Computed values

- monoclinic Mg2CdCaSe4 (space group Cm, No. 8), cell parameters taken from Mg2CdCaS4: HSE06@PBE calculated bandgap energy 2.81 eV
- orthorhombic Nb2SiS (space group Imm2, No. 44), cell parameters taken from Nb2GeS: PW91 calculated bandgap energy 0.00 eV
- CsO3Cl (space group R3m), +0.75% biaxial strain in the (11-20) plane: PBE0@PBE calculated bandgap energy 7.86 eV
- α-quartz SiO2 (space group P3221), +1% uniaxial strain along [0001]: PW91 calculated bandgap energy 5.67 eV [experiment: unstrained SiO2 (quartz, P3121): band gap = 9.3 eV (single crystal, 298 K, indirect)]
- Ni5AuSn2 (space group Amm2), -3% uniaxial strain along [010]: PBE calculated bandgap energy 0.00 eV
- rhombohedral ScInN2 (space group R-3m, No. 166): LDA calculated bandgap energy 1.81 eV
- monoclinic CaSn2CdO4 (space group Pm, No. 6), P = 1.5 GPa: HSE06@PBE calculated bandgap energy 1.41 eV
- monoclinic Ta2NbPO10 (space group Pm, No. 6): PBE calculated bandgap energy 1.34 eV
- Cu2TaNbS6 (space group Pmc21), +1.6% uniaxial strain along [010]: PBE calculated bandgap energy 0.31 eV
- hexagonal AlB5N6 (space group P-6m2, No. 187): PBE calculated bandgap energy 2.45 eV
- orthorhombic MgZn2O3 (space group Cmc21, No. 36), under biaxial strain of -1.5% in the (001) plane: PBE+D3(BJ) calculated bandgap energy 1.50 eV [experiment: MgZn2O3 (alloy, P63mc): band gap = 3.99 eV (film, optical transmission)]
- orthorhombic W3MoS8 (space group Imm2, No. 44), (010)-plane biaxial strain: +1.6%, cell clamped out of plane: GFN1-xTB (tight binding) calculated bandgap energy 1.50 eV [experiment: Mo0.25W0.75S2 (alloy, P63/mmc): optical gap = 1.9 eV (1 layer, reflectance contrast at room temperature)]
- rhombohedral Cd2InGa3O8 (space group R-3m, No. 166), under biaxial strain of +2.4% in the (0001) plane: HSE06@PBE calculated bandgap energy 2.73 eV
- Zn6S5Se (space group P3m1), -1% biaxial strain in the (0001) plane: HSE06@PBE calculated bandgap energy 2.72 eV
- rhombohedral HfWMoC2 (space group R3m, No. 160): r2SCAN calculated bandgap energy 0.00 eV
- AuAlTeSe (space group Pmm2): vdW-DF-C09 calculated bandgap energy 0.00 eV
- InGaN2 (space group P63mc), at 8 GPa: HSE06@PBE calculated bandgap energy 1.50 eV [experiment: In0.5Ga0.5N (alloy, wurtzite, P63mc): band gap = 1.75 eV (film, 295 K, optical absorption)]
- zinc-blende cadmium oxide: B3LYP calculated bandgap energy 1.16 eV [experiment: CdO (Fm-3m): optical gap = 2.5 eV]
- tetragonal Mg2CdZnO4 (space group P4/mmm, No. 123): optB88-vdW calculated bandgap energy 0.28 eV
- tetragonal Ti5B2Si (space group I4/mcm, No. 140): PBEsol calculated bandgap energy 0.00 eV
- fluorite hafnium oxide, P = 9 GPa: PBEsol calculated bandgap energy 3.77 eV [experiment: HfO2 (phase not stated): band gap = 5.6 eV (approximate, gate dielectric)]
- monoclinic SnSSe (space group Cm, No. 8), +2% [010] uniaxial strain, lateral dimensions fixed: LDA calculated bandgap energy 0.44 eV [experiment: SnSSe (alloy, P-3m1): band gap = 1.59 eV (nanostructure, diffuse reflectance)]
- cubic Cd4S3Se (space group P-43m, No. 215), uniaxial strain ε = -2% along [110]: HSE06@PBE calculated bandgap energy 1.63 eV
- rhombohedral GaAlAsSb (space group R3m, No. 160): GW (G0W0@PBE) calculated bandgap energy 0.94 eV
- tetragonal TiWRu2 (space group P4/mmm, No. 123), under biaxial strain of +3% in the (001) plane: r2SCAN calculated bandgap energy 0.00 eV
- cubic Cs2CuF6 (space group Fm-3m, No. 225), (001)-plane biaxial strain: -4.5%, cell clamped out of plane: PBEsol calculated bandgap energy 0.00 eV
- monoclinic silver orthovanadate (Ag3VO4) (space group C2/c, No. 15), under biaxial strain of -0.75% in the (001) plane: HSE06 calculated bandgap energy 2.06 eV
- orthorhombic Cd3MnTe4 (space group Pmm2, No. 25), under biaxial strain of +4.5% in the (001) plane: B3LYP calculated bandgap energy 1.83 eV
- Hf2ZrS5Se (space group P3m1): PBE+D3(BJ) calculated bandgap energy 0.38 eV
- rhombohedral HfCrCN (space group R3m, No. 160): rev-vdW-DF2 calculated bandgap energy 0.00 eV
- hexagonal AlBNP (space group P-6m2, No. 187): revPBE+D3(BJ) calculated bandgap energy 0.19 eV
- monoclinic SiSI2 (space group C2/m, No. 12), uniaxial strain ε = -3% along [010]: PBE calculated bandgap energy 0.00 eV